Computed values

When Se_As (site 3 of 4) in In3Ga3P2As4 (space group P1) (1-in-8 replacement) is calculated with hybrid DFT (HSE06), the computed maximum bandgap in the neighbourhood of the Fermi energy is 0.548 eV and the computed highest occupied to lowest unoccupied eigenvalue gap is 0.000 eV.
We ran rev-vdW-DF2 on Nb6ON5 (space group I4/mmm) and found that its D(E) averaged from about 0.4 eV below to about 0.4 eV above E_F is 0.578 states/eV per atom.
We ran AM05 on the (10-10) surface of PtCu4Ga (space group P-3m1) (14.4 Å film) and found that its work function Φ is 4.8 eV.
We ran r²SCAN+rVV10 on NbOI3 (space group C2) and found that its lattice constant a is 14.59 Å, its length of lattice vector b is 3.929 Å, its cell length c is 12.61 Å and its lattice angle β of the conventional cell is 120.0 deg. Measurements on it find a = 14.624, b = 3.991, c = 12.602 Å (X-ray diffraction, on the paper's own axes).
When Fe substituting for Si in Mg2SiO4 (space group P-3m1) (1 in 6) is calculated with r²SCAN+SOC, the total spin magnetic moment of the cell is 3.999 Bohr magnetons, the maximum atom-resolved spin moment is 3.275 Bohr magnetons and the maximum absolute local orbital moment is 0.017 Bohr magnetons.
We ran hybrid DFT (HSE06) on NaSr2Pb2B3N6 (space group Fmmm) and found that its atomic volume is 15 A^3/atom.
We ran r²SCAN+SOC on Hf substituting for Ti (site 5 of 5) in Ti7VSi8 (space group Pmmm) (14.3% Hf) and found that its D(E) averaged from about 0.4 eV below to about 0.4 eV above E_F is 0.559 states/eV per atom.
We ran BEEF-vdW on Nb_V in VPd2Cu (space group Fmmm) (1-in-8 replacement) (remark: doubtful: it includes the strain energy of another functional's geometry) and found that its substitution energy is -0.3 eV.
When Zn_Pb in scrutinyite (PbO2) (1-in-8 replacement) is calculated with DFT (r2SCAN), the substitution energy is 2.7 eV.
When V_Pd (q = 0) in Ba2Pd6SiAs (space group R-3m) (30-atom host supercell) is calculated with hybrid DFT (HSE06), the D(E) averaged from about 0.4 eV below to about 0.4 eV above E_F is 0.307 states/eV per atom.
We ran r²SCAN+D3(BJ)+SOC on Ti substituting for Sc (3-fold site) in Sc3P2Bi (space group P63/mmc) (1 in 18) and found that its D(E) averaged from about 0.4 eV below to about 0.4 eV above E_F is 0.403 states/eV per atom.
We ran DFT (r2SCAN) on CdHg4Se2Te3 (space group Cm) and found that its atomic volume is 33 A^3/atom.